Calculated properties

According to MACE-MPA-0+D3(BJ) (machine-learned potential), disodium tellurite in P321 has a cell volume per atom of 15 A^3/atom. As measured, Na2TeO3 (P21/c) has a volume of 14.67 Å³/atom (diffraction). At the WC level, MnCo₂ in P3̄m1 shows a cell volume per atom of 10 A^3/atom.